Simulation summary

- KTl8SbTe6 (I4/m): r²SCAN+rVV10 volume per atom 32.8 A^3/atom
- Pd2Sn2S15 (P1): r²SCAN+rVV10 volume per atom 23.8 A^3/atom
- TaPtTe$_{3}$ (C2/m): r²SCAN+rVV10 volume per atom 27.2 A^3/atom
- Ti$_{2}$FeCoSi (P1): DFT (r2SCAN) volume per atom 13.0 A^3/atom
- PtWSe3 (P-1): r²SCAN+rVV10 volume per atom 21.7 A^3/atom
- MnF3 (C2/c): hybrid DFT (HSE06) volume per atom 13.6 A^3/atom [observed: volume = 12.55 Å³/atom (diffraction)]
- SnGe$_{2}$O$_{5}$ (P$\bar{3}$): r²SCAN+rVV10 volume per atom 12.6 A^3/atom
- Ta$_{2}$Ir$_{5}$Si (I4/mmm): DFT (r2SCAN) volume per atom 15.0 A^3/atom
- GeMoO$_{5}$ (Ima2): DFT (r2SCAN) volume per atom 14.1 A^3/atom
- Bi$_{2}$SbSe$_{5}$ (P2/c): r²SCAN+rVV10 volume per atom 28.5 A^3/atom
- HfMoO$_{4}$ (P$\bar{1}$): r²SCAN+U volume per atom 10.7 A^3/atom
- Mg2ZrCr (P4/nmm): DFT (r2SCAN) volume per atom 20.3 A^3/atom
- SeO (C2): r²SCAN+rVV10 volume per atom 18.1 A^3/atom
- ZrTi$_{3}$Mn$_{6}$Si$_{2}$ (P3m1): DFT (r2SCAN) volume per atom 14.1 A^3/atom
- BiRhO$_{3}$ (Cmcm): SCAN volume per atom 12.2 A^3/atom
- LaBiRuO$_{5}$ (P$\bar{1}$): r²SCAN+rVV10 volume per atom 13.9 A^3/atom
- Sn5Te4 (I4/m): r²SCAN+rVV10 volume per atom 31.6 A^3/atom
- Cs$_{4}$HgS$_{2}$ (R$\bar{3}$m): r²SCAN+rVV10 volume per atom 39.4 A^3/atom
- BiTi2O6 (P21212): r²SCAN+rVV10 volume per atom 11.5 A^3/atom
- Y$_{2}$BiO$_{5}$ (P2$_{1}$/c): r²SCAN+rVV10 volume per atom 14.3 A^3/atom
- GeTa$_{2}$O$_{7}$ (P2$_{1}$/c): r²SCAN+rVV10 volume per atom 11.0 A^3/atom
- HfIrSi (Pnma): revTPSS volume per atom 15.5 A^3/atom
- Cu$_{5}$ScO$_{4}$ (Pc): DFT (r2SCAN) volume per atom 11.5 A^3/atom
- Zn2PdIrS5 (P-1): r²SCAN+rVV10 volume per atom 18.4 A^3/atom